monoclinic Ba2AgReO6 (#12); r2SCAN; volume: 15.0 Å³/atom
tetragonal Hf4Zr2Ni3 (#140); PBE; net magnetic moment: 0.00 μB/atom
tetragonal Ba2AuScO4 (#123); r2SCAN; formation energy: -2.77 eV/atom
B1 lithium bromide; r²SCAN+U+rVV10; volume: 20.1 Å³/atom; vs experimental value: volume 20.81 Å³/atom (diffraction)
rhombohedral KZnP3O9 (#146); r2SCAN; density: 2.64 g/cm³; cohesive energy: 4.93 eV/atom
cubic LiLuMgAg (#216); r2SCAN; formation energy: 0.00 eV/atom
rhombohedral La2Al3I15 (#155); HSE06; calculated least direct gap: 3.73 eV
LiRuO2F2 (P-421m); r2SCAN; volume: 10.6 Å³/atom